Calculated properties

At the r2SCAN meta-GGA level, Co2FeAl [Fm-3m] (-2.4% uniaxial strain along [001]) shows a frequency of the lowest Γ-point optical mode (negative values denote imaginary frequencies) of 255.3 cm^-1.
According to PBEsol0, AlSiP [R3m] (+1.5% biaxial strain in the (11-20) plane) has a calculated E_g of 2.3 eV.
At the DFT (PBEsol) level, CrV2Nb3 [Cmmm] shows a bulk modulus of 196 GPa.
According to HSE06 hybrid DFT, HgZn4SeTe4 [I-4] has a calculated smallest direct gap of 1.631 eV.
At the DFT (PBEsol) level, Sn6STe5 [P-3m1] (-1.5% biaxial strain in the (10-10) plane) shows an average volume per atom of 29 Å3/atom.
At the PET-OMAD-S (machine-learned potential) level, MoSi2-type PdTi2 [I4/mmm] shows a bulk modulus of 137 GPa.
According to PET-MAD-S 1.6 (machine-learned potential), AgGaSTe [I212121] has an E_f of -0.5 eV atom⁻¹.
At the r2SCAN meta-GGA level, BiAlMg2O6 [R3] shows an average volume per atom of 11 Å3/atom.
At the SevenNet-l3i5+D3(BJ) (machine-learned potential) level, GeZr4S3Se7 [P3m1] (remark: without LO-TO splitting) shows a highest optical phonon frequency at Γ of 345 cm^-1.
According to WC, wurtzite MgTe [P63mc] (+0.75% biaxial strain in the (0001) plane) has an energy difference ΔE with respect to the unstrained lattice of 0.560 meV/atom and a mean biaxial stress (tension positive) of 0.425 GPa.
Measurements on Sn (I41/amd) find a volume of 27.06 Å³/atom (298 K, diffraction). At the r²SCAN-L level, β-Sn [I41/amd] shows an average volume per atom of 28 Å3/atom.
At the HSE06 hybrid DFT level, SnGe3 [I-42d] shows an E_f of 0.0 eV atom⁻¹.
At the r2SCAN meta-GGA level, Mo5W3 [Fmmm] shows a dimensionless electron–phonon coupling λ_el-ph of 0.351 and an electronic MFP λ_e (T = 300 K) of 14.78 nm.
At the PET-OMat-S (machine-learned potential) level, Zn8S6SeTe [R3m] shows an E_f of -0.7 eV atom⁻¹.
According to DFT (PBEsol), antiperovskite Y3SnC has an E_f of -0.7 eV atom⁻¹.
Experiment gives S (Fddd) at ambient pressure a highest zone-centre phonon of 477 cm⁻¹ (the highest of the modes with A_g symmetry, below 20 K, by vibrational spectroscopy). At the r²SCAN+D3(BJ) level, S [Cmcm] (at 4 GPa) (remark: without LO-TO splitting) shows a highest optical phonon frequency at Γ of 759 cm^-1.